MgCdZn<sub>2</sub>Te<sub>4</sub> (P3m1, trigonal) by DD-RSH-CAM → calculated widest band gap in the vicinity of the Fermi level 2.408 eV, calculated energy separation between the highest filled and lowest empty states 2.408 eV
Sc<sub>4</sub>InAl<sub>2</sub>N<sub>7</sub> (Cm, monoclinic), neutral nitrogen vacancy (site 3 of 7), 42-atom cell by r2SCAN+rVV10 → calculated widest band gap in the vicinity of the Fermi level 0.785 eV, calculated energy separation between the highest filled and lowest empty states 0.000 eV
Al<sub>2</sub>BiSbO<sub>8</sub> (Cmmm, orthorhombic), gallium incorporated on the aluminum sublattice, 1 in 4 by r2SCANh (remark: doubtful) → calculated widest band gap in the vicinity of the Fermi level 1.748 eV
SrNi2F6 (P-31m), Fe substituting for Ni, 1 in 6 by HSE12s (remark: doubtful) → calculated widest band gap in the vicinity of the Fermi level 4.377 eV
Hf<sub>5</sub>S<sub>6</sub>Se<sub>2</sub>Te<sub>2</sub> (Cm, monoclinic), neutral sulfur vacancy (site 3 of 6), 30-atom cell by HSE06+D3(BJ) → calculated widest band gap in the vicinity of the Fermi level 0.664 eV, calculated energy separation between the highest filled and lowest empty states 0.000 eV
Zr<sub>3</sub>GeO<sub>8</sub> (I-42m, tetragonal), rhodium incorporated on the zirconium sublattice (8-fold site), 1 in 6 by r2SCAN → calculated widest band gap in the vicinity of the Fermi level 1.654 eV, calculated energy separation between the highest filled and lowest empty states 0.408 eV
Ga<sub>2</sub>Al<sub>2</sub>P<sub>3</sub>Sb (Pm, monoclinic), tellurium incorporated on the antimony sublattice, 1 in 4 by r2SCAN → calculated widest band gap in the vicinity of the Fermi level 0.925 eV, calculated energy separation between the highest filled and lowest empty states 0.000 eV
hexagonal gallium sesquisulfide, rhodium incorporated on the gallium sublattice (site 2 of 2), 1 in 12 by MS0 → calculated widest band gap in the vicinity of the Fermi level 1.390 eV, calculated energy separation between the highest filled and lowest empty states 1.390 eV [experiment: undoped Ga2S3 (monoclinic, Cc): band gap = 3.05 eV (single crystal, 300 K, thermoreflectance)]
Cu<sub>2</sub>InGaTe<sub>4</sub> (I-42m, tetragonal), cadmium incorporated on the indium sublattice, 1 in 4 by HSE06 → calculated widest band gap in the vicinity of the Fermi level 0.764 eV, calculated energy separation between the highest filled and lowest empty states 0.000 eV [experiment: Cu2InGaTe4 (alloy, I-42d): band gap = 1.27 eV (film, optical absorption)]
BaSrZnWO6 (F-43m) by CAM-B3LYP → calculated widest band gap in the vicinity of the Fermi level 7.603 eV, calculated energy separation between the highest filled and lowest empty states 7.603 eV [experiment: BaSrZnWO6 (Fm-3m): band gap = 3.5 eV (powder, 295 K, diffuse reflectance)]
RbGaH<sub>2</sub> (Pnma, orthorhombic) by PBEsol → calculated widest band gap in the vicinity of the Fermi level 1.453 eV, calculated energy separation between the highest filled and lowest empty states 1.453 eV
orthorhombic yttrium indium oxide by HSE03 → calculated widest band gap in the vicinity of the Fermi level 4.055 eV, calculated energy separation between the highest filled and lowest empty states 4.055 eV [experiment: YInO3 (P63cm): band gap = 3.8 eV (powder, diffuse reflectance edge)]
PbC4O4 (I41/amd), neutral C vacancy (2-fold site), 36-atom cell by HISS → calculated widest band gap in the vicinity of the Fermi level 3.906 eV, calculated energy separation between the highest filled and lowest empty states 3.906 eV, total magnetic moment per cell 2 Bohr magnetons, maximum spin magnetic moment on a single atom 0.737 Bohr magnetons
In2Cu2Hf3Se8 (P-1) by HSE06 → calculated widest band gap in the vicinity of the Fermi level 0.928 eV, calculated energy separation between the highest filled and lowest empty states 0.928 eV
Hf3ZrS7Se (Pm) by rev-vdW-DF2 → calculated widest band gap in the vicinity of the Fermi level 0.786 eV, calculated energy separation between the highest filled and lowest empty states 0.786 eV
HfSnPt<sub>2</sub>S<sub>8</sub> (P1, triclinic), neutral copper at an interstitial site, 24-atom cell by HSE06+D3(BJ) → calculated widest band gap in the vicinity of the Fermi level 1.383 eV, calculated energy separation between the highest filled and lowest empty states 0.000 eV